DFT results

Task: estimate the PBE result for Mg₃ZnSe₄ in Cm.
Answer: electron effective mass m* 0.17 m₀

Task: estimate the PET-OMAD-S+D3(BJ) (machine-learned potential) result for a sheet of InGaSSe (-0.5% biaxial strain in its plane).
Answer: strain-induced change in total energy 0.419 meV per atom and mean in-plane stress (σ_xx + σ_yy)/2 (negative in compression) -0.446 N/m

Q: What does HSEsol give for HfSSe in C2/m?
A: The calculated minimum direct energy gap is 1.313 eV.

Q: What does vdW-DF-cx give for Pd₂AuHg in Fm-3m?
A: The average volume per atom is 16.6 Å³ per atom.

Task: estimate the PBEsol result for PdCo2RuGe2 in P-6m2 (at 20 GPa).
Answer: N(E) within ~0.2 eV of E_F 0.813 states/eV per atom and max. atomic spin moment m_s 0.000 μB

Task: estimate the PBE result for ScNi₅ in P6/mmm (+1.2% biaxial strain in the (10-10) plane).
Answer: calculated band gap 0.00 eV

Q: What does optB88-vdW give for TaMoSe2Te2 in P-6m2 (-1.2% uniaxial strain along [1-100])?
A: The N(E) within ~0.2 eV of E_F is 0.578 states/eV per atom, the strain-induced change in total energy is 1.371 meV per atom and the stress along the uniaxial loading direction (positive for tension) is -1.478 GPa.

Task: estimate the WC result for β-AgAlO₂ (+2.4% biaxial strain in the (010) plane, other dimensions held).
Answer: strain-induced change in total energy 10.95 meV per atom and mean in-plane stress (negative in compression) 5.519 GPa

Task: estimate the PBE result for chalcopyrite CdSiAs2 in I-42d (+4.5% biaxial strain in the (001) plane, other dimensions held) (remark: without LO-TO splitting).
Answer: top zone-centre optical mode 331 cm^-1

Q: What does CHGNet 0.3.0 (machine-learned potential) give for wurtzite CdO?
A: The average volume per atom is 17.1 Å³ per atom.
In experiments on CdO (Fm-3m), the volume is 12.94 Å³/atom (diffraction).

Q: What does r2SCAN give for Ge3Si5C4 in Pm (-0.8% biaxial strain in the (100) plane)?
A: The d_max from Si to its first coordination shell is 2.473 angstrom and the strain component in the direction normal to (100) is 0.657 %.

Q: What does r2SCAN give for CSi₆ in R3m?
A: The N(E) within ~0.4 eV of E_F is 0.061 states/eV per atom.

Q: What does rSCAN give for InGaSb₂ in P3m1 (at 6 GPa) (remark: doubtful: the gap is so narrow that the bands may be crossed or inverted)?
A: The calculated minimum direct energy gap is 0.018 eV.
In the lab, Ga0.5In0.5Sb (alloy, F-43m) at ambient pressure shows a band gap of 0.43 eV.

Q: What does PET-OMat-S (machine-learned potential) give for MoP in Fm-3m?
A: The average volume per atom is 15.2 Å³ per atom.
In experiments on MoP (P-6m2), the volume is 14.35 Å³/atom (diffraction).

Task: estimate the MACE-MPA-0 (machine-learned potential) result for ScBiMn₂O₆ in R3.
Answer: average volume per atom 12.3 Å³ per atom

Task: estimate the PET-MAD-S 1.6 (machine-learned potential) result for MgZnTe₂ in P-4m2.
Answer: formation enthalpy -0.83 eV per atom

Q: What does PBE give for Sc2LaAlO6 in R3?
A: The bulk modulus K is 154 GPa.

Q: What does LDA give for a two-dimensional (2D) nanosheet of SnS₂ (+3% biaxial strain in its plane)?
A: The strain-induced change in total energy is 17.94 meV per atom and the mean in-plane stress (σ_xx + σ_yy)/2 (negative in compression) is 2.519 N/m.

Task: estimate the PBE result for VO2 in I4/m.
Answer: N(E) within ~0.4 eV of E_F 0.488 states/eV per atom, spin polarization P close to the Fermi level 93.17 % and max. atomic spin moment m_s 1.040 μB

Q: What does PBE+D3(BJ) give for Al₅As₂Sb₃ in I-4m2 (+1.5% biaxial strain in the (001) plane)?
A: The strain-induced change in total energy is 3.337 meV per atom and the mean in-plane stress (negative in compression) is 1.318 GPa.

Q: What does TPSS give for α-MoB (-2.4% biaxial strain in the (001) plane) (remark: doubtful: the average over energy may be far from the value at the Fermi level itself, and can even change the other way)?
A: The N(E) within ~0.2 eV of E_F is 0.317 states/eV per atom.

Task: estimate the PBE+D3(BJ) result for VSnS₃Se in P2₁/m (+0.75% uniaxial strain along [001]).
Answer: net magnetic moment μ 0.14 μB per atom

Q: What does AM05 give for VHf₂NbO₈ in I-4?
A: The net magnetic moment μ is 0.17 μB per atom.

Q: What does LDA give for wurtzite AlSb (-1.5% biaxial strain in the (0001) plane)?
A: The hole conductivity effective mass (directional harmonic mean) is 0.233 m₀, the strain-induced change in total energy is 5.249 meV per atom and the mean in-plane stress (negative in compression) is -2.017 GPa.
In the lab, unstrained AlSb (F-43m) shows a hole mass of 0.4 m_e (mean value).